DFT results

Q: What does GGA-PBE give for a sheet of GeS (remark: doubtful: it relaxed to a cell whose proportions differ from the given one's by over 8%)?
A: The calculated Eg is 1.76 eV.

Q: What does PET-MAD-S 1.6+D3(BJ) (machine-learned potential) give for BiTeI (P63mc)?
A: The E_form is -0.55 eV atom⁻¹.
In the lab, BiTeI (P3m1) shows a formation enthalpy of -82.58 kJ/mol (298 K, EMF data of Aliev and Babanly 2008).